First-principles data

[r2SCAN] iron platinum (Pm-3m, No. 221) (remark: not the ground state): volume = 14.2 Å³ per atom; vs expt.: FePt (P4/mmm): volume = 13.70 Å³/atom (diffraction)
[RPA@r2SCAN] molybdenum monocarbide (P6_3/mmc, No. 194): formation energy = 0.09 eV per atom; vs expt.: MoC (phase not stated): formation enthalpy = -2 kcal/mol, or -0.0434 eV/atom (298 K)
[LDA] Fe4Co4PtNi (Amm2, No. 38): density of states within about 0.2 eV of the Fermi level = 1.261 states/eV per atom, spin polarisation near the Fermi level = -18.91 %, largest spin moment on one atom = 2.605 μB
[PET-OMat-S (machine-learned potential)] TiMo4Al (C2/m, No. 12), -1.5% [001] uniaxial strain: volume = 15.6 Å³ per atom
[HSE06] La3Ni2S6 (I4/mmm, No. 139), -2.4% equibiaxial strain in (001): volume = 21.2 Å³ per atom
[SOGGA] TiMoAs2 (Pmc21), -2% uniaxial strain along [001]: density of states within about 0.2 eV of the Fermi level = 0.386 states/eV per atom, energy relative to the unstrained cell = 4.018 meV/atom, uniaxial stress, positive in tension = -3.972 GPa
[r2SCAN+rVV10] CdPb3Zn2O6 (Cmm2, No. 35) (remark: doubtful): hole mass (harmonic mean over directions) = 0.774 m_e
[PBEsol] BaAgSbO4 (P-42c) (remark: doubtful): hole mass (harmonic mean over directions) = 2.411 m_e
[PBEsol] MgZrPdIn (F-43m, No. 216) (remark: without LO-TO splitting): highest zone-center phonon = 240 cm⁻¹
[v2-sregTM] BaSr2CaSb2O (I4mm, No. 107) (remark: doubtful): hole mass (harmonic mean over directions) = 0.302 m_e
[PET-OMat-S (machine-learned potential)] HfZr2Pt4Ge4 (Immm, No. 71), at 4 GPa: volume = 17.1 Å³ per atom
[rVV10] C14H14B2N2O12Pt (P-1, No. 2), at 4.5 GPa (remark: doubtful: the cell isn't fully relaxed; without LO-TO splitting): highest zone-center phonon = 3422 cm⁻¹
[EV93] lead zirconium oxide (Amm2, No. 38): hole mass (harmonic mean over directions) = 0.656 m_e
[WC] GeSi5 (P2/c, No. 13) (remark: doubtful: it includes the strain energy of another functional's geometry): formation energy = 0.01 eV per atom
[SCAN] YLiO2 (P63/mmc): volume = 15.0 Å³ per atom; vs expt.: YLiO2 (P21/c): volume = 12.87 Å³/atom (diffraction)
[PBEsol+SOC] BaNi4O8 (R-3m, No. 166): magnetic moment = 0.15 μB per atom